DFT results

Within PBE+U, Cd2 O8 Pb1 V2 (R3̄m) is found to have a volume of 13.8 Å³/atom.

ordered In₀.₅Al₀.₅P₀.₅As₀.₅ (R3m) (under biaxial strain of +2% in the (0001) plane, other dimensions fixed) was studied in GFN1-xTB (tight binding) (remark: without LO-TO splitting), where its top optical phonon equals 341 cm-1.

Within DFT (PBEsol), Al2 La1 Lu1 O6 (I4̄2m) (+2% biaxial strain parallel to (001)) is found to have a volume of 10.7 Å³/atom.

R8 silicon (R3̄) (+0.5% biaxial strain parallel to (0001)) was studied in spline MEAM (force field) (remark: doubtful: this method may have relaxed the cell to another structure than the given one), where its volume equals 17.3 Å³/atom. When unstrained Si (Fd-3m) is measured, the volume is 20.02 Å³/atom (diffraction).

beta′-AuZn (under biaxial strain of -3.6% in the (001) plane, other dimensions fixed) was studied in DFT (PBEsol), where its lowest optical phonon at the zone centre (negative if imaginary) equals 175.6 cm⁻¹.

Zn2SSe (P3m1) (+2% uniaxial strain along [11-20], other dimensions held) was studied in Stillinger-Weber (force field) (remark: without LO-TO splitting), where its top optical phonon equals 438 cm-1.

zinc-blende cupric oxide was studied in SevenNet-0 (machine-learned potential), where its shear modulus (Hill average) equals 17.34 GPa, its Young's modulus (Hill average) equals 49.79 GPa, its elastic constant C11 equals 138.9 GPa, its elastic constant C12 equals 123.2 GPa and its elastic constant C44 equals 29.23 GPa. Experimentally, CuO (C2/c) has a shear modulus of 47 GPa (polycrystal, measured elastic data extrapolated to full density) and a Young's modulus of 125 GPa (polycrystal, measured elastic data extrapolated to full density).

Within MACE-MPA-0 (machine-learned potential), rock-salt InN (Fm-3m) (on the lattice of ScN) is found to have a shear modulus (Hill average) of 139.1 GPa, a Young's modulus (Hill average) of 364.7 GPa, an elastic constant C11 of 524.7 GPa, an elastic constant C12 of 219.0 GPa, an elastic constant C44 of 130.6 GPa and a Poisson's ratio (Hill average) of 0.311.

cubic perovskite potassium tin iodide (Pm3̄m) (at 2 GPa) was studied in r2SCAN meta-GGA, where its calculated band gap equals 0.00 eV.

Within mBJ, SnGeO4 (Pmn21) (+2% uniaxial strain along [100], other dimensions held) is found to have a calculated band gap of 2.45 eV.

Li3Ga (Fm-3m) (on the lattice of Li3Ag) was studied in MACE-MPA-0 (machine-learned potential), where its lowest optical phonon at the zone centre (negative if imaginary) equals 178.8 cm⁻¹.

Pb3 Si5 (P3m1) was studied in DFT (PBEsol), where its volume equals 25.9 Å³/atom.

ordered AlIn₀.₅Ga₀.₅O₃ (R3) (at 6 GPa) was studied in BLYP+D3 (remark: doubtful), where its hole mass (harmonic mean over directions) equals 2.056 m_e.

Cu1 Mn1 Sb1 (I4̄m2) (uniaxial strain ∥ [100]: -4.5%, transverse dimensions constant) was studied in DFT (PBE), where its density of states within about 0.4 eV of the Fermi level equals 0.344 states/eV per atom and its largest spin moment on one atom equals 4.218 μB. As measured, unstrained Cu1 Mn1 Sb1 (F-43m) has an ordered moment of 3.4 μB (for Mn, 10 K, time-of-flight neutron powder diffraction refinement).

Ge1 Hg1 O1 Sn1 (R3m) was studied in SevenNet-l3i5 (machine-learned potential), where its energy of formation equals -0.19 eV/atom.

Within DFT (PBE), NaSi (C2/c) is found to have a volume of 24.2 Å³/atom. When NaSi (C2/c) is measured, the volume is 24.23 Å³/atom (293 K, diffraction).